{"formula": "PtAl7", "sg": "Pmmm", "xc": "MACE-MPA-0 (machine-learned potential)", "K0 [GPa]": 103}
{"formula": "HgIn2As2Br2", "sg": "C2", "xc": "GGA-PBE", "remark": "doubtful", "directionally averaged hole effective mass (harmonic mean) [m0]": 1.126}
{"formula": "NbNiAl2", "sg": "I4/mmm", "xc": "r²SCAN", "min. optical phonon freq. at Γ (imag. as negative) [cm⁻¹]": 137.4}
{"formula": "Pb3S2Se", "sg": "I4/mmm", "xc": "DFT-LDA", "remark": "doubtful: it includes the strain energy of another functional's geometry", "formation energy [eV atom⁻¹]": -0.54}
{"formula": "PdNiGe2", "sg": "P4mm", "xc": "GGA-PBEsol", "unit-cell parameter a [angstrom]": 3.346, "unit-cell edge length c [angstrom]": 5.037, "crystal density [g/cc]": 9.139, "average nearest-neighbor distance [angstrom]": 2.451}
{"formula": "Ta2CuNiAl8", "sg": "P4/mmm", "xc": "EAM (force field)", "average volume per atom [Å3/atom]": 20.7}
{"formula": "Sc12MnCoTe4", "sg": "P-62m", "case": "at 4 GPa", "xc": "GGA-PBEsol", "volumetric strain [%]": -4.542}
{"formula": "Sn", "sg": "P43212", "measured": "Sn (I41/amd): volume = 27.06 Å³/atom (298 K, diffraction)", "xc": "PET-OMat-S (machine-learned potential)", "average volume per atom [Å3/atom]": 31.7}
{"formula": "LiInTe2", "sg": "I4/mcm", "measured": "LiInTe2 (tetragonal, I-42d): band gap = 1.5 eV (direct)", "xc": "GW (G0W0@PBE)", "theoretical energy band gap [eV]": 1.06}
{"formula": "ordered Sn0.5Si0.5O2", "sg": "F-43m", "xc": "MACE-MPA-0 (machine-learned potential)", "G_VRH [GPa]": 25.42, "Young's modulus (Voigt–Reuss–Hill average) [GPa]": 70.35, "second-order elastic constant C11 [GPa]": 117.0, "second-order elastic constant C12 [GPa]": 92.67, "second-order elastic constant C44 [GPa]": 41.38, "ν (Hill average)": 0.384}
{"formula": "Sc2Mn2N3Cl3", "sg": "P-6m2", "xc": "r²SCAN", "net spin moment [μB per atom]": 0.71}
{"formula": "Bi8Te9", "sg": "R-3m", "measured": "formation enthalpy = -286.9 kJ/mol (powder, 298 K, EMF of concentration cells)", "xc": "rev-vdW-DF2", "formation energy [eV atom⁻¹]": -0.20}
{"formula": "HfGeO4", "sg": "Cmmm", "xc": "GGA-PBE", "directionally averaged hole effective mass (harmonic mean) [m0]": 1.728, "G_VRH [GPa]": 110.2, "Young's modulus (Voigt–Reuss–Hill average) [GPa]": 281.0, "ν (Hill average)": 0.274, "longitudinal wave speed cL in a polycrystal [km s⁻¹]": 6.768}
{"formula": "PbGe4Si7", "sg": "Cm", "xc": "r²SCAN+rVV10+SOC", "remark": "doubtful: it includes the strain energy of another functional's geometry", "formation energy [eV atom⁻¹]": 0.12}
{"formula": "ordered Sn0.5Si0.5Se2", "sg": "F-43m", "xc": "GGA-PBE", "density of states within about 0.2 eV of the Fermi energy [states/eV per atom]": 1.855}
{"formula": "B2 RuAl", "sg": "Pm-3m", "measured": "volume = 13.39 Å³/atom (diffraction)", "xc": "GGA-PBEsol", "average volume per atom [Å3/atom]": 13.2}
{"formula": "Ni2Zn2BiAs", "sg": "P4mm", "xc": "GGA-PBE", "density of states within about 0.2 eV of the Fermi energy [states/eV per atom]": 0.469}
{"formula": "MnPtAgPb", "sg": "F-43m", "xc": "MACE-MPA-0 (machine-learned potential)", "min. optical phonon freq. at Γ (imag. as negative) [cm⁻¹]": 68.81}
{"formula": "AlNbO4", "sg": "P-4m2", "case": "with the lattice vectors of GaNbO4", "xc": "HSE", "theoretical lowest direct bandgap [eV]": 3.571}
{"formula": "ZrGeSiO6", "sg": "P2", "xc": "GGA-PBEsol", "remark": "doubtful", "directionally averaged hole effective mass (harmonic mean) [m0]": 2.515}
{"formula": "BiSb3Se2Te4", "sg": "R3m", "xc": "rev-vdW-DF2", "unit-cell parameter a [angstrom]": 4.258, "unit-cell edge length c [angstrom]": 59.68, "crystal density [g/cc]": 6.607, "average nearest-neighbor distance [angstrom]": 3.008}
{"formula": "hexagonal close-packed Ru", "case": "(10-10) biaxial strain, ε = +0.75%", "xc": "DFT-LDA", "density of states within about 0.2 eV of the Fermi energy [states/eV per atom]": 0.828, "average vF [10⁵ m/s]": 6.374}
{"formula": "TaNb5As2P4", "sg": "Imm2", "xc": "SCAN", "density of states within about 0.4 eV of the Fermi energy [states/eV per atom]": 0.229}
{"formula": "GeSb2S4", "case": "2D sheet, +2.4% in-plane uniaxial strain perpendicular to the shortest lattice vector, other dimensions fixed", "xc": "rev-vdW-DF2", "average nearest-neighbor distance [angstrom]": 2.657, "distance between the outermost atomic planes [angstrom]": 9.924, "shortest S–neighbor distance in the first coordination shell [angstrom]": 2.510, "maximum first-shell S–neighbour separation r_max [angstrom]": 2.900}